ScNi (Pm-3m): calculated and measured properties

### Lattice constant a
| source | value | notes |
|---|---|---|
| r²SCAN+rVV10 | 3.136 Å | calculated |
| MS2 | 3.141 Å | calculated |
| DFT-PBEsol | 3.123 Å | calculated |
| DFT-PBE | 3.169 Å | calculated |
| AM05 | 3.124 Å | calculated |
| HSE06+D3 | 3.095 Å | calculated |
| DFT (LDA) | 3.082 Å | calculated |
| DFT-HSE06 | 3.153 Å | calculated |
| r²SCAN0 | 3.138 Å | calculated |
| B3LYP | 3.176 Å | calculated |
| PBE0 | 3.151 Å | calculated |
| BLYP | 3.201 Å | calculated |
| HSEsol | 3.12 Å | calculated |
| revPBE+D3 | 3.108 Å | calculated |
| lab | 3.171 Å | polycrystal, X-ray diffraction |

### Volume
| source | value | notes |
|---|---|---|
| the RPA on the volume (on r²SCAN's orbitals) | 15.79 Å³/atom | calculated |
| AM05 | 15.25 Å³/atom | calculated |
| PET-OMat-S (machine-learned potential) | 15.85 Å³/atom | calculated |
| DFT (LDA) | 14.63 Å³/atom | calculated |
| HSEsol | 15.18 Å³/atom | calculated |
| SevenNet-l3i5 (machine-learned potential) | 15.83 Å³/atom | calculated |
| PBE0 | 15.64 Å³/atom | calculated |
| DFT-r2SCAN | 15.57 Å³/atom | calculated |
| SCAN | 15.47 Å³/atom | calculated |
| LAK | 16.24 Å³/atom | calculated |
| DFT-PBEsol | 15.23 Å³/atom | calculated |
| HISS | 15.67 Å³/atom | calculated |
| MACE-MPA-0 (machine-learned potential) | 16.01 Å³/atom | calculated |
| BEEF-vdW | 15.98 Å³/atom | calculated |
| lab | 15.94 Å³/atom | diffraction |

### Formation energy
| source | value | notes |
|---|---|---|
| PET-OMATPES (a learned potential that was trained on r²SCAN), at its own relaxed structure and not DFT's | -0.452 eV/atom | calculated |
| PET-OMat (a learned potential that was trained on PBE), at its own relaxed structure and not DFT's | -0.497 eV/atom | calculated |
| MS2 | -0.421 eV/atom | calculated |
| DFT (LDA) | -0.528 eV/atom | calculated |
| RPBE | -0.492 eV/atom | calculated |
| DFT-PBE | -0.509 eV/atom | calculated |
| PBE0 | -0.462 eV/atom | calculated |
| vdW-DF3-opt2 | -0.554 eV/atom | calculated |
| rVV10 | -0.533 eV/atom | calculated |
| MACE-MPA-0 (machine-learned potential) | -0.501 eV/atom | calculated |
| revPBE | -0.497 eV/atom | calculated |
| DFT-r2SCAN | -0.466 eV/atom | calculated |
| DFT-HSE06 | -0.496 eV/atom | calculated |
| DFT-PBEsol | -0.502 eV/atom | calculated |
| lab | -89.3 kJ/mol, or -0.463 eV per atom | formation enthalpy, give or take 0.024, by direct synthesis calorimetry |
| lab | -89.4 kJ/mol, or -0.4633 eV/atom | formation enthalpy, powder, direct synthesis calorimetry |